MgN2Si (P-6m2) | DFT (LDA) | average volume per atom: 13 Å³ per atom
Nb2PdSi4Ta (Pm) | rev-vdW-DF2 | average volume per atom: 15 Å³ per atom
Ge2Sb2Te5 (Cm), [001] axis strained uniaxially by +1.5% | DFT-PBE | average volume per atom: 33 Å³ per atom
CdO3Zn2 (I-4m2) | MACE-MPA-0 (machine-learned potential) | average volume per atom: 14 Å³ per atom
ordered Ga0.5In0.5N (P-62m) | r2SCAN+rVV10 | average volume per atom: 17 Å³ per atom
MgTe (Fm-3m) | DFT-PBE | average volume per atom: 27 Å³ per atom [measured: MgTe (P63mc): volume 32.42 Å³/atom (diffraction)]
gamma-Ge3N4 | revPBE | average volume per atom: 10 Å³ per atom
CoNiTi2O6 (R3), +1.2% uniaxial strain along [0001] | PET-OMat-S (machine-learned potential) (remark: not the ground state) | average volume per atom: 11 Å³ per atom
SnWO5 (I4mm), at 6 GPa | DFT-PBE | average volume per atom: 18 Å³ per atom
HfO8SiSn2 (P2) | SevenNet-0 (machine-learned potential) | average volume per atom: 11 Å³ per atom
Hf3NbO8 (P-4m2), +2% biaxial strain in the (001) plane | PET-OMat-S (machine-learned potential) | average volume per atom: 12 Å³ per atom
HLiO (Cmcm) | MACE-MPA-0+D3(BJ) (machine-learned potential) | average volume per atom: 8 Å³ per atom [measured: HLiO (P4/nmm): volume 9.08 Å³/atom (diffraction)]
NbO4W (Cmmm) | DFT-PBEsol | average volume per atom: 11 Å³ per atom
pyrite-type MgTe2 | DFT-PBE | average volume per atom: 30 Å³ per atom [measured: volume 28.89 Å³/atom (diffraction)]
O4PbTi (Cmmm) | SevenNet-0+D3(BJ) (machine-learned potential) | average volume per atom: 12 Å³ per atom
LiLa4CuO8 (Cmmm), +2.4% uniaxial strain along [100] | DFT (LDA) | average volume per atom: 13 Å³ per atom [measured: unstrained LiLa4CuO8 (Cmmm): volume 12.96 Å³/atom (diffraction)]
ordered Y3In0.5Al0.5N4 (C2/m) | PET-MAD-S 1.6 (machine-learned potential) | average volume per atom: 14 Å³ per atom
rock-salt VC (Fm-3m), +2% biaxial strain in the (001) plane | SCAN | average volume per atom: 9 Å³ per atom [measured: unstrained VC (Fm-3m): volume 9.14 Å³/atom (diffraction)]
Hg3SSe2 (Imm2) | DFT-PBEsol | average volume per atom: 28 Å³ per atom
cubic double perovskite MoO6Sr2Zn, [001] axis strained uniaxially by +2% | DFT (LDA) | average volume per atom: 12 Å³ per atom [measured: unstrained MoO6Sr2Zn (I4/m): volume 12.46 Å³/atom (diffraction)]
1T-PtSe2 (P-3m1), [0001] axis strained uniaxially by -2% | rev-vdW-DF2 | average volume per atom: 21 Å³ per atom [measured: unstrained PtSe2 (P-3m1): volume 20.18 Å³/atom (diffraction)]
GaAl3P3As (R3m), -1.2% uniaxial strain along [0001] | GFN1-xTB (tight binding) | average volume per atom: 22 Å³ per atom
CGeSiSn (R3m) | MACE-MPA-0 (machine-learned potential) | average volume per atom: 19 Å³ per atom
Hf2NbSe8Zr (P-3m1) | PBE+D3(BJ) | average volume per atom: 23 Å³ per atom
Li4RuIrO6 (C2), +0.8% biaxial strain in the (010) plane | DFT-PBE | average volume per atom: 9 Å³ per atom
K2MoO6Ti (P4/mmm), at 15 GPa | DFT-PBE | average volume per atom: 11 Å³ per atom
HfN (P6_3/mmc), at 10 GPa | DFT-PBE | average volume per atom: 11 Å³ per atom [measured: HfN (Fm-3m) at ambient pressure: volume 11.53 Å³/atom (diffraction)]
δ-Al3Ni2, [0001] axis strained uniaxially by +0.8% | DFT-PBE | average volume per atom: 14 Å³ per atom
ordered W0.25Mo0.75S2 (Pmm2), -3% (010) biaxial strain | MACE-MPA-0+D3(BJ) (machine-learned potential) | average volume per atom: 17 Å³ per atom
Fe2Mn (P-3m1), -1.5% (0001) biaxial strain | DFT (LDA) | average volume per atom: 10 Å³ per atom
forsterite (Mg2O4Si) (Pnma), at 6 GPa | PET-OMat-S (machine-learned potential) | average volume per atom: 10 Å³ per atom [measured: Mg2O4Si (Pnma) at ambient pressure: volume 10.37 Å³/atom (298 K, diffraction)]
Sb2Te3 (R-3m), +1% (0001) biaxial strain | PET-MAD-S 1.6+D3(BJ) (machine-learned potential) | average volume per atom: 33 Å³ per atom [measured: unstrained Sb2Te3 (R-3m): volume 31.24 Å³/atom (diffraction)]